Formula; Symmetry; Case; measured; Method; Remark; Result
HfWO5; No. 31; -1% biaxial strain in the (010) plane; -; GGA-PBEsol; -; "lattice constant a 3.796 Å; lattice constant b 3.923 Å; lattice constant c 13.08 Å; density 7.541 g/cm³; mean distance to the nearest neighbour 1.886 Å; shortest distance from Hf to its first shell of neighbours 1.970 Å"
Mg4ZrSnO8; P2/m; +4.5% biaxial strain in the (001) plane; -; rev-vdW-DF2; -; hole mass (harmonic mean over directions) 1.379 m_e
MgZnO2; P-4m2; -; -; GGA-PBEsol; -; volume 11.8 Å³/atom
LaPtSi; No. 109; -; -; LDA; -; volume 21.3 Å³/atom
Pt5ZnAs; No. 123; -; -; MACE-MPA-0 (machine-learned potential); -; formation energy -0.33 eV/atom
WTe2; -; atomically thin sheet; -; LDA; -; ionization energy 4.98 eV
Li2AsBiO6; No. 146; -; -; PET-OMAD-S+D3(BJ) (machine-learned potential); -; bulk modulus 82 GPa
ψ-Au3In2; -; +0.5% uniaxial strain along [11-20]; -; PET-OMat-S (machine-learned potential); -; "energy relative to the unstrained cell -0.102 meV/atom; uniaxial stress, positive in tension -0.296 GPa"
RbAu4In6; P-6m2; -; -; r²SCAN; -; density of states within about 0.4 eV of the Fermi level 0.324 states/eV per atom
CrMoO6; -; atomically thin sheet; -; GGA-PBE; doubtful; "mean distance to the nearest neighbour 1.708 Å; height between the outermost atoms 5.485 Å; lattice constant a 3.646 Å; lattice constant b 5.061 Å; mean distance from the Cr site to its 5 nearest neighbours 1.802 Å"
Pt3Fe; No. 123; -; Pt3Fe (Pm-3m): volume = 14.42 Å³/atom (diffraction); GGA-PBE; -; volume 14.9 Å³/atom
NiAs-type AlP; No. 194; at 2 GPa, started as NiAs type; -; PET-OMat-S (machine-learned potential); doubtful: it includes the strain energy of another functional's geometry; enthalpy relative to the P63/mmc structure -377.0 meV/atom
KRe2S6; No. 227; -; -; HSE; -; calculated band gap 0.00 eV
GaVO4; Cmmm; -; -; MACE-MPA-0 (machine-learned potential); -; "shear modulus (Hill average) 82.10 GPa; Young's modulus (Hill average) 212.8 GPa; Poisson's ratio (Hill average) 0.296; longitudinal speed of sound in a polycrystal 7.561 km/s; transverse speed of sound in a polycrystal 4.071 km/s; elastic Debye temperature 621.6 K"
Ca2SiO4; No. 14; -4.5% uniaxial strain along [100]; unstrained Ca2SiO4 (P21/c): volume = 12.36 Å³/atom (diffraction); MACE-MPA-0+D3(BJ) (machine-learned potential); -; volume 13.4 Å³/atom
wurtzite CdS; No. 186; -; band gap = 2.45 eV (298 K); GW (G0W0@PBE); -; calculated band gap 1.88 eV
Pb2CdCl6; I4/mmm; -; -; LDA; doubtful; mean electron effective mass 0.26 m_e
BaSrZr2O6; No. 38; -; -; SevenNet-0 (machine-learned potential); -; lowest optical phonon at the zone centre (negative if imaginary) -32.48 cm⁻¹
Mn2Co2N; No. 65; -; -; GGA-PBEsol; -; volume 9.9 Å³/atom
ScBiAl2O6; No. 146; +1.6% uniaxial strain along [1-100], other dimensions held; -; GGA-PBE; -; "mean distance to the nearest neighbour 1.979 Å; shortest distance from O to its first shell of neighbours 1.889 Å; longest distance from O to its first shell of neighbours 2.363 Å"
VS2; No. 160; -; -; PBE+D3(BJ); -; formation energy -0.99 eV/atom
GdTiO3Cl; C2/m; -; -; PBE+U; -; net magnetic moment 1.17 μB/atom
NbVO4; No. 109; -; -; r²SCAN; -; largest spin moment on one atom 1.719 μB
Sc2O2Te; No. 139; -; -; HSE; -; calculated band gap 0.59 eV
TaNbO5; Pm; +3% uniaxial strain along [001], other dimensions held; -; vdW-DF-cx; doubtful; hole mass (harmonic mean over directions) 2.123 m_e
1T-NiTe2; No. 164; -0.75% biaxial strain in the (10-10) plane; unstrained NiTe2 (P-3m1): volume = 22.94 Å³/atom (diffraction); LDA; -; volume 21.6 Å³/atom
Cr2Ga; I4/mmm; -; -; SevenNet-l3i5 (machine-learned potential); -; "shear modulus (Hill average) 38.80 GPa; Young's modulus (Hill average) 107.8 GPa; elastic constant C11 162.4 GPa; elastic constant C12 140.3 GPa; elastic constant C13 161.1 GPa; elastic constant C33 327.8 GPa"
TiCoNi2Al2; No. 38; -; -; r²SCAN; -; longest distance from Ni to its first shell of neighbours 3.080 Å
Co3NiSi8; No. 12; -1.2% uniaxial strain along [001]; -; r2SCAN+rVV10; -; volume 12.5 Å³/atom
B2 NiSi; No. 221; -; NiSi (Pnma): bulk modulus = 165 GPa (powder, 300 K, synchrotron X-ray diffraction in a diamond anvil cell); RPBE; -; bulk modulus 163 GPa
Pd2NiPtGe4; No. 6; +3% biaxial strain in the (100) plane; -; SevenNet-l3i5 (machine-learned potential); -; volume 16.3 Å³/atom
MgZn4CdO6; C2; -; -; GGA-PBE; -; calculated band gap 0.87 eV